First-principles data

Within DFT-PBE, Mg4SSe2Te [P3m1, No. 156] is found to have a volume of 28 Å³/atom. rocksalt CdO (4 GPa) was studied in DFT-PBE, where its volume equals 13 Å³/atom. In experiments on CdO (Fm-3m) at ambient pressure, the volume is 12.95 Å³/atom (diffraction). Within PBE+D3(BJ), InGaSSe [P-6m2] (+1% biaxial strain in the (0001) plane) is found to have a volume of 25 Å³/atom. HgMg2SeTe2 [P3m1] (+1.2% biaxial strain in the (0001) plane) was studied in PET-OMAD-S+D3(BJ) (machine-learned potential), where its volume equals 30 Å³/atom. Al3InO8Zn2 [R-3m, No. 166] (8 GPa) was studied in DFT-PBEsol, where its volume equals 10 Å³/atom. Within DFT-PBEsol, O5PW [Pnma, No. 62] (+2% uniaxial strain parallel to [010]) is found to have a volume of 14 Å³/atom. When unstrained O5PW (Pna21) is measured, the volume is 13.67 Å³/atom (diffraction). Within DFT-PBEsol, GeS8Si2Sn [Imm2, No. 44] is found to have a volume of 19 Å³/atom. FeMo [Pm-3m, No. 221] was studied in DFT-PBE, where its volume equals 14 Å³/atom. Se [Pmma, No. 51] was studied in vdW-DF-cx (remark: doubtful: it relaxed to a cell whose proportions differ from the given one's by over 8%), where its volume equals 22 Å³/atom. As measured, Se (P21/c) has a volume of 29.81 Å³/atom (299 K, diffraction). Within PET-OMAD-S (machine-learned potential), AsBi3Pt2 [P2_1, No. 4] is found to have a volume of 23 Å³/atom. Within PET-OMAD-S (machine-learned potential), CN3Nb2Ta2 [I4/mmm, No. 139] (biaxially strained by -1.5% in the (001) plane) is found to have a volume of 10 Å³/atom. Within PET-MAD-S 1.6 (machine-learned potential), S4TeZn5 [I-4m2, No. 119] is found to have a volume of 21 Å³/atom. GeSi2 [Cm, No. 8] was studied in GFN1-xTB (tight binding), where its volume equals 23 Å³/atom. orthorhombic BeN2Si [Pna2_1, No. 33] was studied in PET-OMat-S (machine-learned potential), where its volume equals 9 Å³/atom. In experiments on it, the volume is 8.36 Å³/atom (diffraction). Within DFT-PBE, BiNbO6Pb2 [P4/mmm, No. 123] is found to have a volume of 16 Å³/atom. Within GFN1-xTB (tight binding), Mo6TlSe8 [R-3] is found to have a volume of 23 Å³/atom. Within DFT-r2SCAN, HfSi4Ti3 [Pm, No. 6] (biaxially strained by -2% in the (001) plane) is found to have a volume of 15 Å³/atom. Sr2TiNbO6 [I4/m] (+2% uniaxial strain along [100]) was studied in DFT-PBEsol, where its volume equals 12 Å³/atom. MgO3Zn2 [C2/m, No. 12] (biaxially strained by +1.5% in the (001) plane) was studied in MACE-MPA-0 (machine-learned potential), where its volume equals 10 Å³/atom. KAlO2 [Fd-3m] was studied in DFT-r2SCAN, where its volume equals 16 Å³/atom. Experimentally, KAlO2 (Pbca) has a volume of 14.35 Å³/atom (diffraction). Al4P3Sb [P-43m, No. 215] (-1% uniaxial strain parallel to [001]) was studied in DFT-PBEsol, where its volume equals 22 Å³/atom. BiFe2O6Ru [R3, No. 146] was studied in MACE-MPA-0 (machine-learned potential), where its volume equals 12 Å³/atom. SrCa2F6 [I4/mmm] (+1% biaxial strain in the (001) plane) was studied in r2SCAN+D3(BJ), where its volume equals 14 Å³/atom. Al3Ga2InN6 [P3m1, No. 156] was studied in DFT-PBEsol, where its volume equals 12 Å³/atom. AuN3Si2 [Cmc2_1, No. 36] was studied in PET-OMat-S+D3(BJ) (machine-learned potential), where its volume equals 11 Å³/atom. Li2ScTa [Pmm2, No. 25] (+0.75% uniaxial strain parallel to [100]) was studied in PET-MAD-S 1.6 (machine-learned potential), where its volume equals 19 Å³/atom. Within MACE-MPA-0 (machine-learned potential), AgCu2Sn [Fm-3m, No. 225] (biaxially strained by +2.25% in the (001) plane) is found to have a volume of 16 Å³/atom. AlB5N6 [R3, No. 146] (-1% uniaxial strain parallel to [0001]) was studied in DFT-PBE, where its volume equals 7 Å³/atom. Within PET-MAD-S 1.6 (machine-learned potential), 8H-SZn [P6_3mc, No. 186] is found to have a volume of 20 Å³/atom. In the lab, it shows a volume of 19.71 Å³/atom (8-layer polytype, diffraction). Within DFT-PBEsol, CdO3Ti [Imma, No. 74] is found to have a volume of 11 Å³/atom. Experimentally, CdO3Ti (Pna21) has a volume of 11.03 Å³/atom (diffraction). Within MACE-MPA-0 (machine-learned potential), Co3Fe2Ni3 [P4mm, No. 99] (biaxially strained by -1.5% in the (001) plane) is found to have a volume of 11 Å³/atom. β-tin Ge was studied in DFT (LDA), where its volume equals 18 Å³/atom. As measured, Ge (Fd-3m) has a volume of 22.63 Å³/atom (298 K, diffraction).